DFT results

Ag2SnSSe2 (Cm), Hg substituting for Ag, 1 in 12 | r²SCAN | theoretical HOMO-LUMO gap 0.000 eV
ordered Ta₀.₂Nb₀.₈Ru(110) (P4/m), 10.1 Å film | GGA-PBEsol | E_vac − E_F 4.17 eV
ZrAuGa (Pnma), (110) surface, 6.9 Å film | r²SCAN | E_vac − E_F 4.12 eV
Cd₃Zn₄S₄Se₃ (R3m), neutral O interstitial defect, 42-atom cell | LC-ωPBE | theoretical largest eigenvalue gap in the neighborhood of the Fermi level 7.055 eV | theoretical HOMO-LUMO gap 7.055 eV
Mn₂FeAs (F4̄3m) | optPBE-vdW | density of electronic states g(E) within roughly 0.4 eV on either side of the Fermi level 0.749 states/eV per atom | near-E_F spin polarization 76.95 % | largest atomic spin magnetic moment 2.600 μ_B
Tl₂VCl₆ (Fm3̄m) | r²SCAN | net magnetic moment μ 0.11 μB/atom
BaV₂P₂ (I4/mmm) | rev-vdW-DF2 | density of electronic states g(E) within roughly 0.4 eV on either side of the Fermi level 0.699 states/eV per atom
Cs₂NiCl₅(100) (I4mm), 18.0 Å film | r²SCAN | EA 5.90 eV
Ni₆AuZn₅(001) (P2/m), 6.2 Å film | GGA-PBEsol | density of electronic states g(E) within roughly 0.2 eV on either side of the Fermi level 0.839 states/eV per atom
SrNiSi₂(112̄0) (R3m), 5.8 Å film | r2SCAN+rVV10 | E_surf 1.09 J/m2
TiTaMo₃(010) (Fmm2), 9.1 Å film | r²SCAN | E_vac − E_F 4.65 eV
fct CoPt | GGA-PBEsol | cell length a 2.655 angstrom | lattice constant c 3.674 angstrom [experimental value: a = 2.691, c = 3.684 Å (diffraction)]
TiSi₂ (P3₂12), Ge incorporated on the Ti sublattice, 1 in 9 | GGA-PBEsol | density of electronic states g(E) within roughly 0.4 eV on either side of the Fermi level 0.417 states/eV per atom
α-WO₃ (P4/nmm), Li incorporated on the W sublattice, 1 in 8 | GGA-PBEsol (remark: doubtful: the cell isn't fully relaxed) | net spin magnetization integrated over the cell 0.814 μ_B | largest atomic spin magnetic moment 0.079 μ_B
HfZr2Ru3Co3Al3 (Imm2) | r²SCAN | volume per atom 14.4 A^3/atom
Ba₃Zn₃Ga (P1̄), Zr incorporated on the Ba sublattice (7-fold site), 1 in 12 | GGA-PBEsol | energy of substitution 1.39 eV